{"compound": "V8Rh", "space_group": "I4/mmm", "system": "+1.2% uniaxial strain along [001]", "method": "PET-OMat-S (machine-learned potential)", "remark": "without LO-TO splitting", "highest zone-center phonon frequency [cm⁻¹]": 312}
{"compound": "orthorhombic VTi2Si2Ge", "space_group": "Cmmm, no. 65", "method": "MACE-MPA-0 (machine-learned potential)", "remark": "without LO-TO splitting", "highest zone-center phonon frequency [cm⁻¹]": 357}
{"compound": "rhombohedral AlGa3PAs3", "space_group": "R3m, no. 160", "system": "at p = 2 GPa", "method": "hybrid DFT (HSE06)", "remark": "without LO-TO splitting", "highest zone-center phonon frequency [cm⁻¹]": 398}
{"compound": "tetragonal CdNi6Ta", "space_group": "P4/mmm, no. 123", "method": "MACE-MPA-0 (machine-learned potential)", "remark": "without LO-TO splitting", "highest zone-center phonon frequency [cm⁻¹]": 243}
{"compound": "rhombohedral BaNiF6 (barium hexafluoronickelate(IV))", "space_group": "R-3m, no. 166", "system": "uniaxially strained by +2% along [1-100]", "method": "DFT (PBEsol)", "remark": "without LO-TO splitting", "highest zone-center phonon frequency [cm⁻¹]": 615}
{"compound": "SnSi5", "space_group": "Imm2", "method": "DFT (PBEsol)", "remark": "without LO-TO splitting", "highest zone-center phonon frequency [cm⁻¹]": 496}
{"compound": "trigonal Mn2CaAs2", "space_group": "P-3m1, no. 164", "method": "hybrid DFT (HSE06)", "remark": "not the ground state; without LO-TO splitting", "highest zone-center phonon frequency [cm⁻¹]": 217}
{"compound": "stannite-type CZGS", "method": "MACE-MPA-0 (machine-learned potential)", "remark": "without LO-TO splitting", "highest zone-center phonon frequency [cm⁻¹]": 333}
{"compound": "monoclinic ZrSrP2O8", "space_group": "C2/m, no. 12", "method": "r2SCAN+D3(BJ)", "remark": "without LO-TO splitting", "highest zone-center phonon frequency [cm⁻¹]": 1209}
{"compound": "tetragonal Ti2Nb2GeSi", "space_group": "P4mm, no. 99", "method": "MACE-MPA-0 (machine-learned potential)", "remark": "without LO-TO splitting", "highest zone-center phonon frequency [cm⁻¹]": 377}
{"compound": "tetragonal VTaGe", "space_group": "P4/nmm, no. 129", "method": "PET-OMAD-S (machine-learned potential)", "remark": "without LO-TO splitting", "highest zone-center phonon frequency [cm⁻¹]": 315}
{"compound": "zincblende SiGe", "space_group": "F-43m, no. 216", "method": "WC", "remark": "without LO-TO splitting", "highest zone-center phonon frequency [cm⁻¹]": 409, "measured": "Si0.5Ge0.5 (diamond-type random alloy, Fd-3m): highest zone-centre phonon 490 cm⁻¹ (film, 300 K, Raman scattering)"}
{"compound": "tetragonal In3AgSb2Te2", "space_group": "P-4m2, no. 115", "system": "(001)-plane biaxial strain: +2%", "method": "PET-OMAD-S+D3(BJ) (machine-learned potential)", "remark": "without LO-TO splitting", "highest zone-center phonon frequency [cm⁻¹]": 183}
{"compound": "cubic TaGaBa2O6", "space_group": "Fm-3m, no. 225", "method": "DFT (r2SCAN)", "remark": "without LO-TO splitting", "highest zone-center phonon frequency [cm⁻¹]": 789}
{"compound": "trigonal AlGa5Sb6", "space_group": "P31m, no. 157", "method": "DFT (PBEsol)", "remark": "without LO-TO splitting", "highest zone-center phonon frequency [cm⁻¹]": 303}
{"compound": "rhombohedral Al5AsSb4", "space_group": "R3m, no. 160", "method": "PET-OMat-S (machine-learned potential)", "remark": "without LO-TO splitting", "highest zone-center phonon frequency [cm⁻¹]": 348}
{"compound": "orthorhombic IrY2Si", "space_group": "Amm2, no. 38", "method": "HISS", "remark": "without LO-TO splitting", "highest zone-center phonon frequency [cm⁻¹]": 346}
{"compound": "tetragonal AlAg2BSe4", "space_group": "I-4, no. 82", "method": "PET-OMAD-S (machine-learned potential)", "remark": "without LO-TO splitting", "highest zone-center phonon frequency [cm⁻¹]": 536}
{"compound": "CsCu3S2", "space_group": "C2/m", "system": "on the lattice of TlCu3S2", "method": "DFT (PBEsol)", "remark": "without LO-TO splitting", "highest zone-center phonon frequency [cm⁻¹]": 343}
{"compound": "rhombohedral In4S3SeTe2", "space_group": "R3m, no. 160", "method": "rVV10", "remark": "without LO-TO splitting", "highest zone-center phonon frequency [cm⁻¹]": 248}
{"compound": "mohite (dicopper tin trisulfide)", "system": "at p = 6 GPa", "method": "PET-MAD-S 1.6 (machine-learned potential)", "remark": "without LO-TO splitting", "highest zone-center phonon frequency [cm⁻¹]": 386}
{"compound": "Heusler FeCo2Ge", "space_group": "Fm-3m", "system": "-1.2% uniaxial strain along [110]", "method": "DFT (PBEsol)", "remark": "without LO-TO splitting", "highest zone-center phonon frequency [cm⁻¹]": 258}
{"compound": "orthorhombic Ba2SiS4 (barium orthothiosilicate)", "space_group": "Ama2, no. 40", "method": "r2SCAN+D3(BJ)", "remark": "without LO-TO splitting", "highest zone-center phonon frequency [cm⁻¹]": 526}
{"compound": "hexagonal AuCaAs", "space_group": "P-6m2, no. 187", "system": "uniaxially strained by +1.5% along [1-100]", "method": "DFT (PBEsol)", "remark": "without LO-TO splitting", "highest zone-center phonon frequency [cm⁻¹]": 192}